First-principles data

[GGA-PBEsol] layered lithium chromium oxide, -1.6% uniaxial deformation along [0001] (remark: not the ground state): net magnetization = 0.75 Bohr magnetons per atom
[r²SCAN] plutonium dioxide (#141): E_form = -3.39 eV/atom; vs measured: PuO2 (Fm-3m): formation enthalpy -1056.2 kJ/mol (298 K)
[GGA-PBEsol] LaCu2Ga2 (P4/nmm): E_form = -0.45 eV/atom
[GGA-PBEsol] Ir21B6Sn2 (#225): V/N = 12.9 Å^3/atom
[DFT-LDA] LiSbO2 (P4/nmm): V/N = 12.5 Å^3/atom
[GGA-PBEsol] Ta3Mo5 (Imm2): V/N = 16.1 Å^3/atom
[r²SCAN] SrGa6 (#123): length of lattice vector a = 4.335 Å, unit cell dimension c = 7.757 Å, density = 5.764 g cm⁻³, mean nearest-neighbour distance = 2.596 Å
[DSH] ordered Ba2.5Sr0.5Ti2O7 (#38): calculated direct gap Eg,dir = 4.445 eV
[GGA-PBEsol] VFeCoNi (Pmmm), on the lattice of VFeCoAg (remark: doubtful): mean nearest-neighbour distance = 2.544 Å, average of the 12 shortest interatomic distances from the Ni site = 2.600 Å
[DFT-LDA] Ba2Cd2Sb2O (#139): calculated energy band gap = 0.00 eV
[GGA-PBEsol] ordered Mg0.25Zn0.75Se (#215): directional harmonic mean hole mass ⟨1/mh*⟩⁻¹ = 0.275 mₑ, arithmetic mean of the Voigt and Reuss shear moduli = 23.85 GPa, isotropic Young's modulus in the Voigt–Reuss–Hill (VRH) scheme = 63.25 GPa, elastic stiffness constant C11 = 80.25 GPa, elastic stiffness constant C12 = 50.68 GPa
[PET-OMat-S (machine-learned potential)] V8Ru3Pd (#123): incompressibility = 204 GPa
[r²SCAN] MnRu2Li (#166), under 6 GPa: net magnetization = 0.00 Bohr magnetons per atom
[GGA-PBEsol] TiRu2Ni (#119): V/N = 13.0 Å^3/atom
[HSE] FePd6Cu (#123): net magnetization = 0.68 Bohr magnetons per atom
[DFT-LDA] Mn4NiC2As (P-6m2), +1.6% biaxial strain in the (11-20) plane: calculated energy band gap = 0.00 eV
[HLE16] HfZr2S3Se3 (#8), biaxial ε∥ = +0.8%, (001) plane: calculated direct gap Eg,dir = 1.188 eV
[HSE] Sn2Ti2S3Te5 (P3m1): calculated energy band gap = 0.00 eV
[DFT-LDA] wurtzite InAs (P63mc), +2% uniaxial strain along [0001]: V/N = 28.1 Å^3/atom; vs measured: unstrained InAs (F-43m): volume 27.79 Å³/atom (diffraction)
[MACE-MPA-0 (machine-learned potential)] ordered Hg0.8Cd0.2Se0.4Te0.6 (#160): arithmetic mean of the Voigt and Reuss shear moduli = 13.85 GPa, isotropic Young's modulus in the Voigt–Reuss–Hill (VRH) scheme = 36.97 GPa, elastic stiffness constant C11 = 60.77 GPa, elastic stiffness constant C12 = 28.29 GPa, elastic stiffness constant C13 = 22.90 GPa, elastic stiffness constant C33 = 64.52 GPa
[r2SCANh] AgZnGaS3 (#8), +2% (001) biaxial strain, out-of-plane dimension fixed: calculated direct gap Eg,dir = 1.757 eV
[DFT-LDA] W2FeB2 (#127), under uniaxial strain of +1.5% in the [001] direction, other dimensions fixed: density of states N(E) averaged over approximately EF ± 0.2 eV = 0.591 states/eV per atom, spin polarization around the Fermi energy = -49.20 %, maximum site-projected spin moment = 1.278 μ_B, strain-induced change in total energy = 3.726 meV/atom, tension-positive uniaxial stress = 7.413 GPa
[GGA-PBEsol] LaAgTiO4 (P4/nmm), at 9 GPa: directional harmonic mean hole mass ⟨1/mh*⟩⁻¹ = 1.100 mₑ
[PET-OMAD-S (machine-learned potential)] CaNi2As2 (#129), biaxial ε∥ = -4.5%, (001) plane: strain-induced change in total energy = 25.00 meV/atom, average in-plane stress (tensile positive) = -5.331 GPa
[HISS] Co4Pd3Ni3 (#156): calculated energy band gap = 0.00 eV
[optB88-vdW] RuAl2 (#62): E_form = -0.59 eV/atom
[GGA-PBEsol] Sr2Zn4Ga3Sn (#115), biaxial ε∥ = +2.4%, (110) plane: V/N = 21.4 Å^3/atom
[GGA-PBEsol] InSbSTe2 (#8), in the BiSbSTe2 lattice: mean nearest-neighbour distance = 2.754 Å, average of the 6 shortest interatomic distances from the In site = 3.089 Å
[r2SCAN+D3(BJ)-ATM] C6Br4O6Ru2 (C2/m), at 8 GPa: V/N = 15.1 Å^3/atom
[r2SCAN+SOC] A15 V3Pd, strained +2.4% in shear between [110] and [001]: density of states N(E) averaged over approximately EF ± 0.2 eV = 1.492 states/eV per atom, strain-induced change in total energy = 1.676 meV/atom, shear component of the stress tensor = 1.680 GPa
[HSE06+BSE] Sr2CaCl6 (C2/m): binding energy of the lowest zero-momentum exciton = 0.683 eV, excitation energy of the lowest-lying bright excitonic state = 5.379 eV, optical reflectivity at a wavelength of 589 nm = 8.325 %, refractive index n (λ = 589 nm) = 1.811
[BEEF-vdW] Mo4MnGaSe8 (#216): net magnetization = 0.29 Bohr magnetons per atom